{"compound": "monoclinic ordered AlP0.25As0.75", "space_group": "Cm, no. 8", "system": "biaxial ε∥ = -1.5%, (001) plane", "method": "GLLB-SC", "electron band mass [m₀]": 0.35}
{"compound": "cubic ordered Si0.5Sn0.5", "space_group": "F-43m, no. 216", "method": "optB88-vdW", "harmonic average of the effective mass of holes over crystal directions [m₀]": 0.065}
{"compound": "monoclinic KLaSiS4", "space_group": "P21/m, no. 11", "system": "under uniaxial strain of -0.5% in the [100] direction", "method": "GGA-PBEsol", "electron band mass [m₀]": 1.35}
{"compound": "rhombohedral Li2Ni3SbO8", "space_group": "R-3m, no. 166", "method": "GGA-PBE", "electronic DOS in a window of about ±0.4 eV centered on the Fermi energy [states/eV per atom]": 0.387, "spin polarisation of the electronic states near the Fermi level [%]": 94.60, "largest local magnetic moment (spin contribution) [μ_B]": 0.762}
{"compound": "rhombohedral ordered AlAs0.5P0.5", "space_group": "R-3m, no. 166", "method": "GGA-PBE", "ΘD (elastic) [K]": 454.0}
{"compound": "trigonal Cd3Hg3Se2Te4", "space_group": "P3m1, no. 156", "method": "PBEsol+D3(BJ)", "calculated Eg [eV]": 0.00}
{"compound": "hexagonal Zr3Al3C5", "space_group": "P63/mmc, no. 194", "method": "GGA-PBE", "unit-cell parameter a [angstrom]": 3.356, "unit cell dimension c [angstrom]": 27.69, "D_calc [g/cm^3]": 5.098, "mean nearest-neighbor separation [angstrom]": 2.150, "experimental value": "a = 3.347, c = 27.642 Å (powder, X-ray diffraction), density = 5.02 g/cm³ (ceramic)"}
{"compound": "rhombohedral InGaO3", "space_group": "R32, no. 155", "system": "biaxial ε∥ = -2.25%, (10-10) plane", "method": "GGA-PBE", "unit cell dimension c [angstrom]": 13.81, "D_calc [g/cm^3]": 6.799, "mean nearest-neighbor separation [angstrom]": 2.025, "shortest bond length from O to its first coordination sphere [angstrom]": 1.962, "lattice strain Δd/d0 of the (10-10) planes [%]": 2.076}
{"compound": "rhombohedral Li16Sb2N8O", "space_group": "R-3, no. 148", "method": "GGA-PBE", "unit-cell parameter a [angstrom]": 6.010, "unit cell dimension c [angstrom]": 25.60, "D_calc [g/cm^3]": 3.002, "mean nearest-neighbor separation [angstrom]": 2.019, "shortest bond length from Sb to its first coordination sphere [angstrom]": 2.030, "maximum first-shell bond length around antimony [angstrom]": 2.032}
{"compound": "orthorhombic MnFe3", "space_group": "Cmmm, no. 65", "method": "GGA-PBEsol", "remark": "doubtful", "average volume per atom [Å3/atom]": 10.0}
{"compound": "tetragonal Zr3SiO8", "space_group": "P4/mmm, no. 123", "system": "with the lattice vectors of Zr3TiO8", "method": "DFT-LDA", "electron band mass [m₀]": 0.31}
{"compound": "tetragonal NaNbO2S", "space_group": "P4/mmm, no. 123", "system": "external pressure of 10 GPa", "method": "SCAN", "remark": "doubtful", "electron band mass [m₀]": 0.26}